Formula, Symmetry, Case, measured, Method, Calculated band-gap energy [eV]
Sn₃SSe₅, "P31m, no. 157", -, "Sn3SSe5 (alloy, P-3m1): optical gap = 1.41 eV (300 K, piezoreflectance)", r²SCAN+D3(BJ), 1.0
periclase (MgO), -, "(001) slab, film 4.2 angstroms in thickness", bulk MgO (Fm-3m): band gap = 7.7 eV (approximate), HSE06@PBE, 5.0